{"compound": "NpRu₂Ge₂", "space_group": "I4/mmm, No. 139", "method": "DFT-PBEsol", "density of states within about 0.2 eV of the Fermi level [states/eV per atom]": 2.220, "spin polarisation near the Fermi level [%]": 78.66, "largest spin moment on one atom [μB]": 3.547}
{"compound": "Au₃NbS₃Se", "space_group": "R3m, No. 160", "method": "mTASK", "theoretical band gap [eV]": 1.4}
{"compound": "MnCo₃", "space_group": "P6̄m2, No. 187", "method": "DFT-PBEsol", "remark": "doubtful", "lowest optical phonon at the zone centre (negative if imaginary) [cm⁻¹]": 133.8}
{"compound": "Mo3VS8", "space_group": "Cmcm", "method": "r²SCAN+rVV10", "volume [Å³/atom]": 18}
{"compound": "In₃Al₂B₂N₇", "space_group": "I4mm, No. 107", "method": "DFT-PBEsol", "density of states within about 0.4 eV of the Fermi level [states/eV per atom]": 0.134}
{"compound": "Co₆PdRu", "space_group": "Pmm2, No. 25", "method": "PET-OMat-S (machine-learned potential)", "lowest optical phonon at the zone centre (negative if imaginary) [cm⁻¹]": 101.2}
{"compound": "PbBiSe₂F", "space_group": "P4/nmm, No. 129", "method": "MS2", "hole mass (harmonic mean over directions) [m_e]": 0.168, "median energy of the optical transitions [eV]": 2.132}
{"compound": "HfPt₂Se₆", "space_group": "C2/m, No. 12", "method": "DFT-r2SCAN", "hole mass (harmonic mean over directions) [m_e]": 0.688}
{"compound": "stannite Cu2HgGeS4", "space_group": "I-42m", "system": "+2% biaxial strain in the (100) plane", "method": "PET-OMat-S (machine-learned potential)", "volume [Å³/atom]": 21, "experiment": "unstrained Cu2HgGeS4 (I-42m): volume 19.84 Å³/atom (diffraction)"}
{"compound": "Cd₂Ge₃O₈", "space_group": "C2/m, No. 12", "method": "DFT-PBEsol", "lowest optical phonon at the zone centre (negative if imaginary) [cm⁻¹]": 120.5, "mean electronic relative permittivity": 4.242, "long-wavelength refractive index (mean over directions)": 2.060}
{"compound": "Fe₃N₈", "space_group": "R3̄m, No. 166", "system": "spins up-up-down", "method": "DFT (LDA)", "net magnetic moment [μB/atom]": 0.1}
{"compound": "Co₉Cu₅", "space_group": "Amm2, No. 38", "system": "+3.6% biaxial strain in the (001) plane", "method": "DFT-PBEsol", "remark": "doubtful", "energy relative to the unstrained cell [meV/atom]": 28.79}
{"compound": "ordered HgS₀.₂₅Se₀.₅Te₀.₂₅", "space_group": "P4mm, No. 99", "method": "DFT-PBEsol", "volume [Å³/atom]": 24}
{"compound": "CrFe₂S₄", "space_group": "Cm, No. 8", "method": "DFT-r2SCAN", "remark": "doubtful: the cells may be in different spin or electronic states, so their differences needn't come from the stated change", "formation energy [eV/atom]": -0.6}
{"compound": "InCuSb", "space_group": "F4̄3m, No. 216", "method": "DFT-PBEsol", "volume [Å³/atom]": 22}
{"compound": "CdZrF6", "space_group": "P-31c", "method": "DFT-PBEsol", "volume [Å³/atom]": 16}